First-principles data

r2SCAN+rVV10 run on IrBa2O4 (I4/mmm) finished: ρ = 8.29 g/cc, formation energy with respect to competing phases = 7 meV atom⁻¹, atomisation energy per atom = 5.54 eV per atom, DOS at E_F = 0.39 per eV per atom
r2SCAN+U run on Mo3Zn2O8 (R-3m) finished: E_f = -1.85 eV per atom
r2SCAN+rVV10 run on Sm4N2S3 (C2/m) finished: bulk modulus B = 81 GPa
r2SCAN, by a search for non-collinear orders run on AlIr2Mn2 (I4/mmm) finished: net moment μ_net with unconstrained spin directions = 0.00 μB per formula unit
HSE06 hybrid DFT run on HgCr2Se4 (Fd-3m) finished: maximum local magnetic moment = 3.03 μ_B, saturation magnetization = 0.44 T, FM stabilisation energy against the most favourable competing order = 16 meV per magnetic atom [experimental value: ordered moment = 3 μB (for Cr, 2 K, saturation magnetization per Cr ion), saturation moment per atom = 0.806 μB (spinel)]
r2SCAN meta-GGA run on Al4NiYGe2 (R-3m) finished: E_f = -0.56 eV per atom
DFT (PBE) run on YNiZn (Pnma) finished: volume = 18.0 Å³ per atom
r2SCAN+U+rVV10 run on rubidium tetrachloroferrate(III) (Amm2) finished: volume = 28.3 Å³ per atom [experimental value: RbFeCl4 (Pnma): volume = 31.08 Å³/atom (293 K, diffraction)]
r2SCAN+rVV10 run on K2CuTaSe4 (Fddd) finished: E_f = -1.09 eV per atom
DD-r2SCANH with spin-orbit coupling run on defect chalcopyrite magnesium gallium selenide finished: E_g^dir − E_g (DD-r2SCANH) = 0.00 eV
r2SCAN meta-GGA run on AlPtU (P-62m) finished: −ΔE_rxn with H2O(s) = 3.17 eV per molecule
r2SCAN meta-GGA run on PdCsO2 (Cmcm) finished: net magnetic moment μ = 0.25 μ_B/atom
the RPA on formation and cohesion (on PBEsol's orbitals) run on TiBa3O5 (I4/mcm) (remark: from hcp Ti) finished: RPA-calculated E_form = -3.12 eV per atom
r2SCAN meta-GGA run on potassium tetrahydroaluminate (Pnma) finished: E_f = -0.27 eV per atom [experimental value: formation enthalpy = -183.7 kJ/mol (single crystal, 298 K)]
HSE06 hybrid DFT run on MgBaK2Sb2 (Pmc21) finished: volume = 36.0 Å³ per atom
r2SCAN+rVV10 run on CdSi4P4Te (P21/m) finished: shear modulus of elasticity = 17 GPa, elastic modulus = 43 GPa
r2SCAN meta-GGA run on Zn36Nd6Ba11Na (Imm2) finished: ρ = 5.88 g/cc, formation energy with respect to competing phases = 18 meV atom⁻¹, DOS at E_F = 0.63 per eV per atom
HSE06 hybrid DFT run on Co2ZnS4 (C2/m) finished: calculated minimum direct band gap = 1.43 eV
PBEsol+DMFT at 600 K, paramagnetic run on K2NiF4-type CrSr2O4, double counting: following, kelvin: 600 finished: band gap of the paramagnetic state from DMFT = 0.0 eV, ratio of the DMFT effective mass to the band mass = 4.0, γ_DMFT per f.u. = 103.7 mJ/(mol K²), largest long-time local moment (z component, paramagnetic DMFT) = 1.9 μ_B, maximum root-mean-square z component of the instantaneous local moment in DMFT = 2.32 μ_B [experimental value: CrSr2O4 (I4/mmm): band gap = 0.3 eV (film, in-plane optical conductivity)]
DFT (PBEsol) run on TlCuAc2 (P4/mmm) finished: ρ = 10.18 g/cc, DOS at E_F = 1.14 per eV per atom
DFT (PBE) run on cubic double perovskite TaTmBa2O6 finished: ρ = 7.92 g/cc, formation energy with respect to competing phases = -62 meV atom⁻¹
r2SCAN meta-GGA run on AgMgLa2 (Fm-3m) finished: ρ = 5.74 g/cc, formation energy with respect to competing phases = 71 meV atom⁻¹, atomisation energy per atom = 3.24 eV per atom, DOS at E_F = 0.97 per eV per atom
r2SCAN+U run on graftonite iron(II) orthophosphate finished: calculated minimum direct band gap = 3.06 eV
r2SCAN+U run on FeMnO3 (Cc) finished: ρ = 5.17 g/cc [experimental value: FeMnO3 (bixbyite, Ia-3): density = 5.032 g/cm³ (X-ray)]